Calculated properties

DFT (r2SCAN) gives Zn7S2Se2Te3 (space group C2/m) a formation energy from the elements of -0.41 eV/atom. PET-OMat-S (machine-learned potential) gives Nb4Ru2CoCu (space group #38) a K_0 of 196 GPa. N12-SX gives C12H12Br2Cl2CuN2 (space group #2) ((001) plane strained biaxially by +3%) a maximum spin magnetic moment on a single atom of 0.598 μ_B. PBE0 gives BaCuSeF (space group #129) a calculated smallest valence-to-conduction band gap at the same k-point of 3.240 eV. Measurements on it find a band gap of 3.0 eV (optical measurement). SCAN gives Mn3Se4 (space group P63/m) (no spin) a N(E) within ~0.4 eV of E_F of 0.830 states/eV per atom. DFT (PBEsol) predicts that 36H-silicon carbide has a wavenumber of the lowest-lying optical phonon at the Brillouin zone centre (negative if imaginary) of 25.81 cm-1, a ⟨ε_∞⟩ of 7.180, a long-wavelength index of refraction (isotropic average) of 2.680 and a linear birefringence (e-ray index minus o-ray index) of 0.047. Measurements on SiC (phase not stated) find a size of the birefringence of 0.043 (single crystal, at 589 nm). Measurements on SiC (wurtzite, P63mc) find a refractive index of 2.648 (at 589.5 nm). Measurements on SiC (α) find an electronic permittivity of 6.7 (from n squared). r2SCAN+D3(BJ) predicts that C12H10Cl2CdN2O4 (space group #2) (remark: doubtful) has a hole effective mass (harmonic mean over directions) of 1.794 m_e. hybrid DFT (HSE06) predicts that MgZnS2 (space group P1) (Cm order) has an average volume per atom of 21.2 Å3/atom. MS0 gives lacunar spinel Ti4GaS8 a formation energy from the elements of -1.35 eV/atom. DFT (PBEsol) gives TlAgPtF6 (space group #149) a single-crystal elastic constant C33 of 20.14 GPa, a single-crystal elastic constant C44 of 10.59 GPa, a Poisson's ratio ν_H in the Hill approximation of 0.384, an aggregate compressional wave velocity V_P of 2.335 km/s, a transverse sound velocity v_t of the polycrystalline aggregate of 1.013 km/s and a Debye temperature derived from elastic moduli of 129.2 K. SevenNet-0+D3(BJ) (machine-learned potential) gives In5AlP4As2 (space group #156) ((11-20) plane strained biaxially by +3%) an average volume per atom of 26.3 Å3/atom. DFT (PBEsol) predicts that Sr2MnNbO6 (space group #225) (I4/mmm before relaxation) has a N(E) within ~0.2 eV of E_F of 0.207 states/eV per atom, a spin polarization P close to the Fermi level of -92.42 %, a maximum spin magnetic moment on a single atom of 1.954 μ_B and an E − E(Fm-3m) of 0.00 meV/atom. SevenNet-l3i5 (machine-learned potential) predicts that Mo2Cr3C2 (space group #12) (uniaxial strain ∥ [100]: +2.4%) has a strain energy of 4.539 meV/atom and a uniaxial stress (tension positive) of 5.580 GPa. hybrid DFT (HSE06) predicts that PbSi5Ge6 (space group #156) (pressurized to 1.5 GPa) has an average volume per atom of 22.4 Å3/atom. DFT (PBEsol) predicts that CoIn2SiO6 (space group #146) has a magnetic moment per atom of 0.30 Bohr magnetons per atom. hybrid DFT (HSE06) gives Hf7AlC2N2 (space group #25) (biaxially strained by +3% in the (001) plane, cell otherwise fixed) a N(E) within ~0.4 eV of E_F of 0.356 states/eV per atom. SevenNet-l3i5 (machine-learned potential) predicts that CrPd12 (space group #204) (remark: not the ground state) has a formation energy from the elements of 0.02 eV/atom. rVV10 gives Pb4H6Cl10Si4 (space group #2) a wavenumber of the lowest-lying optical phonon at the Brillouin zone centre (negative if imaginary) of 21.16 cm-1. hybrid DFT (HSE06) predicts that YPdAu4 (space group #63) has a calculated energy band gap of 0.00 eV. hybrid DFT (HSE06) gives ScIn3S6 (space group #148) ((10-10) plane strained biaxially by +0.5%) a calculated smallest valence-to-conduction band gap at the same k-point of 2.174 eV. r2SCAN+D3(BJ) gives C7H7Cl2CuN7 (space group #2) (pressurized to 3 GPa) a density of 2.217 g/cc, a mean nearest-neighbour (NN) spacing of 1.266 angstrom, a shortest Cl–neighbor distance in the first coordination shell of 2.173 angstrom and a ΔV/V_0 of -14.12 %. DFT (PBEsol) predicts that CeFeC2 (space group #9) has a formation energy from the elements of -0.32 eV/atom. hybrid DFT (HSE06) predicts that Cs2MgSi (space group Cmcm) has a calculated smallest valence-to-conduction band gap at the same k-point of 0.756 eV and a hole effective mass (harmonic mean over directions) of 0.821 m_e. SevenNet-l3i5 (machine-learned potential) gives Y2MnPt4As3 (space group #115) (remark: without LO-TO splitting) a highest Γ-point phonon frequency of 227 cm-1. r2SCAN-L predicts that Ni3AgCu4In4 (space group P3m1) (remark: doubtful: it includes the strain energy of another functional's geometry) has a formation energy from the elements of 0.06 eV/atom. hybrid DFT (HSE06) gives pavonite (AgBi3S5) ((100) plane strained biaxially by -1.5%) a calculated smallest valence-to-conduction band gap at the same k-point of 1.205 eV. As measured, unstrained AgBi3S5 (C2/m) has a band gap of 0.6 eV (polycrystal, 295 K, diffuse reflectance absorption edge). DFT-LDA predicts that La4AsP2Se (space group P2/m) (remark: doubtful: it includes the strain energy of another functional's geometry) has a formation energy from the elements of -1.72 eV/atom. DFT (PBEsol) gives Co6InGa3Al2 (space group #8) an average distance from the Co site to its 12 nearest neighbors of 2.613 angstrom. DFT (PBEsol) gives In2AlPAs2 (space group Pm) an average volume per atom of 25.4 Å3/atom. DFT (PBEsol) predicts that RuGaF6 (space group #148) has a formation energy from the elements of -2.03 eV/atom. DFT-LDA gives Sr2VInAl2S8 (space group #111) a magnetic moment per atom of 0.14 Bohr magnetons per atom. DD-RSH-CAM+SOC gives C2H18HgN2O12S2 (space group #2) (pressurized to 1 GPa) a calculated smallest valence-to-conduction band gap at the same k-point of 8.560 eV.